Computed values

DFT-HSE06 predicts that Y₄Ag₂ZnGa (space group R-3m) has a cell volume per atom of 23.8 Å3/atom.

HSE06+BSE gives huanzalaite (magnesium tungsten oxide) (-1.5% uniaxial strain along [010], other dimensions held) an electron–hole binding energy of the lowest direct excitonic state of 1.153 eV, a lowest bright exciton energy of 4.056 eV and a refractive index at λ = 589 nm from the Bethe–Salpeter equation of 2.199. Experiment gives unstrained MgWO4 (P2/c) a refractive index of 2.016 (at 1064 nm, middle principal value, prisms).

DFT-r2SCAN predicts that NbCrIr₆ (space group P4/mmm) has a total magnetic moment per atom of 0.21 Bohr magnetons per atom.

mBEEF predicts that Sr3Pd3Ga2Sn (space group Amm2) has a DOS near EF (about ±0.4 eV) of 0.445 states/eV per atom.

DFT-PBEsol predicts that In2PAs (space group P-4m2) (remark: without LO-TO splitting) has an ω_max(Γ) of 310 1/cm.

optPBE-vdW predicts that SrScAgTe₃ (space group P2₁/m) has a directionally averaged hole effective mass (harmonic mean) of 0.311 m_0.

DFT-PBEsol predicts that RuCo₂Ni (space group Cm) (at 16 GPa) has a unit-cell edge length a of 8.123 Å, a unit-cell edge length b of 2.470 Å, a unit cell dimension c of 4.248 Å, a ρ of 10.99 g/cm³, an average nearest-neighbor distance of 2.423 Å and a min. Ru–1NN distance of 2.444 Å.

DFT-r2SCAN gives antiperovskite Ti₃AlN (+3.6% uniaxial strain along [001]) a ρ of 4.373 g/cm³, an average nearest-neighbor distance of 2.216 Å, a min. N–1NN distance of 2.027 Å, a maximum first-shell bond length around nitrogen of 2.132 Å and a ⟨ε⊥⟩ of -1.526 %.

Hartree-Fock gives Co₄AsP₃O₄ (space group Cm) a calculated direct band gap of 8.550 eV.

optB88-vdW predicts that CrTa₄VB₆ (space group P2/m) has a DOS near EF (about ±0.4 eV) of 0.312 states/eV per atom.

mBEEF predicts that Ti₈InC₄ (space group I4/m) (remark: doubtful: it includes the strain energy of another functional's geometry) has a formation energy per atom of -0.74 eV per atom.

PET-OMat-S (machine-learned potential) gives Rb2K2ZnBi2 (space group R-3m) (remark: without LO-TO splitting) an ω_max(Γ) of 237 1/cm.